Simulation summary

formula  symmetry  case  functional  atomic volume [Å3/atom]  lab value
beryllium chromium oxide BeCrO4  P3_121  -  r2SCAN+rVV10  12.2  -
Na3LiBi4O12  P21/m  -  r2SCAN+rVV10  13.6  -
potassium manganese selenide KMnSe2  I-42d  -  DFT (r2SCAN)  28.0  -
strontium aluminum oxide SrAl2O4  P2_1/m  -  PBE0  11.1  SrAl2O4 (P21): volume = 13.71 Å³/atom (diffraction)
orthorhombic Fe2W3O12  -  -  r2SCAN+U  16.8  -
sodium magnesium scandium nitride NaMgSc8N9  R3m  non-spin-polarized  DFT (r2SCAN)  12.4  -
Li2BaSrGa2N4  P2_1  -  DFT (r2SCAN)  14.1  -
Lu2O2(CO3)  C2/c  -  DFT (r2SCAN)  11.5  -
SmY3Ti4O14  R-3m  -  r2SCANh  11.7  -
magnesium iron oxide MgFe2O4  Imma  -  DFT (r2SCAN)  10.4  MgFe2O4 (P4122): volume = 9.98 Å³/atom (diffraction)
Mg3AsN  Imma  -  DFT (r2SCAN)  14.8  -
Cu2ZnSiTe4  I-4  -  r2SCAN+rVV10  26.2  -